DFT results

When mercury substituting for silver in Ag3AsO4 (space group P-43n, No. 218) (16.7% Hg-doped) is calculated with rev-vdW-DF2, the density of states within about 0.4 eV of the Fermi level is 0.116 states/eV per atom.
When Co4Ni2Zn2C (space group P4/mmm, No. 123) is calculated with PBEsol, the magnetic moment is 0.43 μB/atom.
We ran EAM (force field) on CoCu (space group R3m, No. 160) and found that its shear modulus (Hill average) is 59.20 GPa, its Young's modulus (Hill average) is 155.7 GPa, its elastic constant C11 is 249.1 GPa, its elastic constant C12 is 102.7 GPa, its elastic constant C13 is 75.45 GPa and its elastic constant C33 is 256.1 GPa.
We ran DSH on ruthenium substituting for magnesium in wolframite-type MgMoO4 (substituted fraction x = 1/4) (remark: doubtful) and found that its calculated widest gap near the Fermi level is 2.695 eV. In experiments on undoped MgMoO4 (C2/m), the band gap is 4.97 eV (single crystal, optical absorption edge).
We ran r²SCAN on a (11-20) slab of Li4SrAs2 (space group R-3m, No. 166) (8.7-Å-thick slab) and found that its ionization potential is 3.82 eV.
When Ni substituting for Ir in IrAg2CuAl4 (space group P3m1) (1 in 4) is calculated with HSE06, the substitution energy is 0.91 eV.
We ran HSE06+D3(BJ) on lanthanum substituting for plutonium in PuBr3 (space group Cmcm, No. 63) (substituted fraction x = 1/6) and found that its net spin moment of the cell is 25 μB and its largest spin moment on one atom is 4.820 μB.
When silver substituting for platinum in PtNi3CuAl3 (space group P4mm, No. 99) (substituted fraction x = 1/4) is calculated with r²SCAN, the lattice constant a is 2.877 Å, the lattice constant c is 11.80 Å, the mean distance from the doped site to its 14 nearest neighbours is 2.793 Å and the change in volume per atom is 0.619 %.
When Sc2SbAsO8 (space group P-1, No. 2) is calculated with r²SCAN, the hole mass (harmonic mean over directions) is 1.996 m_e, the median energy of the optical transitions is 8.980 eV and the energy of mixing from ScSbO4 and ScAsO4 in the P21/c structure is 7.712 meV/atom.
We ran PBEsol on the (100) surface of LiNbWO6 (space group P-421m) (4.7 Å film) and found that its ionization potential is 7.75 eV.
We ran PBEsol on Cd2Zn4S3Se3 (space group Cm, No. 8) and found that its formation energy is -0.67 eV/atom.
When a neutral Cr vacancy (6-fold site) in Cr3AgO8 (space group P-1) (36-atom cell) is calculated with r²SCAN+rVV10 (remark: doubtful: the moment doesn't fit the electron count, so bands are partly filled on this k-mesh), the net spin moment of the cell is 5.311 μB and the largest spin moment on one atom is 2.060 μB.
When a neutral Al vacancy (14-fold site) in V2Al3 (space group C2/m) (30-atom cell) is calculated with HISS, the density of states within about 0.4 eV of the Fermi level is 0.317 states/eV per atom.
When Na2CrF4 (space group P21/c, No. 14) is calculated with r²SCAN, the largest spin moment on one atom is 3.270 μB.
We ran r²SCAN on a neutral oxygen vacancy defect (site 2 of 2) in ScV2AlO6 (space group R3, No. 146) (simulation box of 40 atoms) and found that its spin polarisation near the Fermi level is 98.14 % and its net spin moment of the cell is 16 μB.
We ran PBEsol+DMFT on O substituting for N (next to 3 Hf and 3 Ti) in HfZrTi2N4 (space group R-3m) (25% O) and found that its largest lasting moment of a d shell in the paramagnet is 0.189 μB and its largest instantaneous moment of a d shell is 1.479 μB.
When a neutral francium vacancy defect (next to 6 Br) in Fr4ClBr3 (space group Pm-3m, No. 221) (simulation box of 32 atoms) is calculated with r²SCAN+D3(BJ)-ATM, the net spin moment of the cell is 1 μB and the largest spin moment on one atom is 0.135 μB.
When a (111) slab of Ir6Al2B (space group Fm-3m, No. 225) (18.1-Å-thick slab) is calculated with r²SCAN+rVV10, the calculated band gap is 0.00 eV.
We ran v2-sregTM on Mn3Co5 (space group Pmm2, No. 25) (remark: doubtful) and found that its magnetic moment is 0.70 μB/atom.
When Zr2RhNi6 (space group C2/m, No. 12) is calculated with BEEF-vdW (remark: doubtful: it includes the strain energy of another functional's geometry), the formation energy is -0.42 eV/atom.
We ran r²SCAN-L on rock-salt NpP and found that its density of states within about 0.4 eV of the Fermi level is 1.480 states/eV per atom, its spin polarisation near the Fermi level is 71.20 % and its largest spin moment on one atom is 3.480 μB. Measurements on it find an ordered moment of 2.3 μB (NaCl type, for Np, larger of two moments in 3+3- structure).
When nitrogen substituting for oxygen in Y4O (space group Pm-3m, No. 221) (substituted fraction x = 1/8) is calculated with optPBE-vdW, the density of states within about 0.4 eV of the Fermi level is 1.209 states/eV per atom.
When copper substituting for nickel in Mg3Ni4P4 (space group C2/m, No. 12) (substituted fraction x = 1/12) is calculated with r²SCAN, the lattice constant a is 7.352 Å, the lattice constant b is 12.25 Å, the lattice constant c is 3.770 Å, the mean distance from the doped site to its 10 nearest neighbours is 2.563 Å and the change in volume per atom is 0.751 %.
When Sr2AlGeAs (space group P21/m, No. 11) is calculated with PBEsol, the elastic Debye temperature is 231.6 K.
We ran r²SCAN on nitrogen substituting for sulfur in Zr2AgS4 (space group Fd-3m, No. 227) (substituted fraction x = 1/32) and found that its density of states within about 0.4 eV of the Fermi level is 0.372 states/eV per atom.
When ruthenium substituting for molybdenum in MoP (space group P-6m2, No. 187) (substituted fraction x = 1/27) is calculated with PBEsol, the density of states within about 0.4 eV of the Fermi level is 0.395 states/eV per atom.
When Sr2Zn3Al4Si (space group P-4m2, No. 115) is calculated with vdW-DF3-opt1, the density of states within about 0.4 eV of the Fermi level is 0.324 states/eV per atom.
When Ag2AuGaF6 (space group C2/m, No. 12) is calculated with SevenNet-l3i5 (machine-learned potential), the volume is 15.2 Å³/atom.
We ran r²SCAN+SOC on Cd substituting for Zn (site 3 of 3) in Ca2Zn4AlGe3 (space group P-4m2) (1 in 16) (remark: doubtful: it includes the strain energy of another functional's geometry) and found that its substitution energy is 0.56 eV.
When a neutral oxygen vacancy defect (next to 1 Si and 2 Ti) in HfTi2SiO8 (space group P2, No. 3) (simulation box of 24 atoms) is calculated with DD-r²SCANH, the calculated widest gap near the Fermi level is 2.792 eV, the calculated gap between filled and empty levels is 0.861 eV, the net spin moment of the cell is 2 μB and the largest spin moment on one atom is 1.030 μB.
We ran PBEsol on Nb3W3Mo2 (space group Immm) and found that its volume is 16.2 Å³/atom.
We ran AM05 on a (010) slab of Y2PdCuAl4 (space group Amm2, No. 38) (10.6-Å-thick slab) and found that its density of states within about 0.2 eV of the Fermi level is 0.497 states/eV per atom.